First-principles data

crystal	space group	system	experimental value	method	remark	result
W2S5	P1, No. 1	-	-	r2SCAN+rVV10	-	energy of formation -0.8 eV per atom
CuMg4Ni3O8	C2/m, No. 12	-	-	r2SCAN+U	-	calculated least direct gap 1.82 eV
NiCr2ZrO6	Pc	-	-	r2SCAN+U	-	volume 10 Å³ per atom
GeTcS3	P21/c	-	-	HSE06	-	calculated least direct gap 0.60 eV; calculated band gap with spin-orbit coupling 0.53 eV
RbCrV2O7	P2/c, No. 13	-	-	r2SCAN+U	-	calculated least direct gap 1.89 eV
Sc2In3Ti6S16	R3m	(11-26) surface	-	r2SCAN	-	surface energy 0.5 J/m²
CuCrO(AsO4)	C2/c, No. 15	-	-	r2SCAN	-	density 5.03 g/cm³; cohesive energy 4.57 eV/atom
KV4S8	P-6m2, No. 187	(0001) surface	-	r2SCAN	-	ionization potential 2.9 eV
Ag12Au17	I-43m, No. 217	-	-	r2SCAN	-	net moment 0.0 μB per atom
Y2Mn2O3Se2	I4/mmm, No. 139	-	-	r2SCAN	-	shear modulus 41 GPa; Young's modulus 108 GPa
ErFe4B	P6/mmm, No. 191	-	saturation moment per atom 0.347 μB (CeCo4B type, 4.2 K)	r2SCAN	4f moments left out	largest atomic moment 2.78 μB; magnetisation 1.27 T; size of the spin polarisation at Fermi level 7 %; lead of parallel spins over the best other order 26 meV per magnetic atom
Sr2Pd7H10	P4/mmm, No. 123	-	-	a learned potential, on a structure that the potential relaxed and DFT didn't	-	volume by a learned potential, on a structure that it relaxed and DFT didn't 10.62 Å³ per atom; formation energy by a learned potential, on a structure that it relaxed and DFT didn't -0.251 eV per atom; energy above rivals by a learned potential, on a structure that it relaxed and DFT didn't 58 meV per atom
GeTe	R3m, No. 160	-	GeTe (Fm-3m): volume 27.16 Å³/atom (diffraction)	vdW-DF-cx	-	volume 28 Å³ per atom
ZrN	P63/mmc	(11-24) surface	ZrN (Fm-3m): work function 3.9 eV	PBEsol	-	work function 2.8 eV
MgSc2S4	C2/m, No. 12	-	-	PBEsol	-	net moment 0.0 μB per atom
TcAs4	Cc, No. 9	(11-1) surface	-	r2SCAN	may be polar	surface energy 0.9 J/m²
GaCl2F	P-1	-	-	r2SCAN+rVV10	-	density 3.10 g/cm³
Ag3Ga2P3	P-4, No. 81	-	-	r2SCAN+rVV10	-	volume 19 Å³ per atom
HfMn7Co16Si8	Fm-3m, No. 225	-	-	r2SCAN	-	bulk modulus 231 GPa
Zn4CoMnGe3Te9	Cm, No. 8	-	-	HSE06	-	net moment 0.0 μB per atom
Sr2N3H	I4_1md, No. 109	-	-	r2SCAN	-	calculated band gap 0.5 eV
Ba3CeNi2O9	P63/mmc	-	-	HSE06	-	calculated least direct gap 3.15 eV; density 6.63 g/cm³; energy above competing phases 25 meV/atom
GeSbAsSe5	Pnn2	-	-	r2SCAN+rVV10	-	volume 27 Å³ per atom
ErH2(BH4)	Pmmn, No. 59	-	-	r2SCAN+rVV10	-	density 4.59 g/cm³; energy above competing phases 37 meV/atom
TiMo3Sn2	P3m1	-	-	r2SCAN	-	volume 22 Å³ per atom
CuHfTaTe5	Cmc2_1, No. 36	-	-	r2SCAN+rVV10	-	density 7.67 g/cm³; energy above competing phases 35 meV/atom; cohesive energy 4.50 eV/atom; states at Fermi level 0.08 per eV per atom
FeRh2	I4/mmm	-	-	PBEsol+DMFT at 600 K with a fixed double counting	-	magnetic ions' share of the states at the poorer edge of the gap by DMFT, taken as 0 if there is no gap or a wide band sets it 0.00 %; mean lasting moment of the Fe atoms by DMFT 2.32 μB
Mn2Ru3Sn	P-3m1, No. 164	-	-	r2SCAN	-	net moment 0.0 μB per atom
Mg3BiAs2P	P3m1, No. 156	-	-	r2SCAN+rVV10	-	volume 22 Å³ per atom
PdScAlTe5	P-1	-	-	r2SCAN+rVV10	-	net moment 0.0 μB per atom
Ta2NbCoP2S2	R3m, No. 160	-	-	PBEsol	-	energy of formation -0.9 eV per atom
AgGeIO6	P312, No. 149	-	-	r2SCAN+rVV10	-	energy of formation -0.8 eV per atom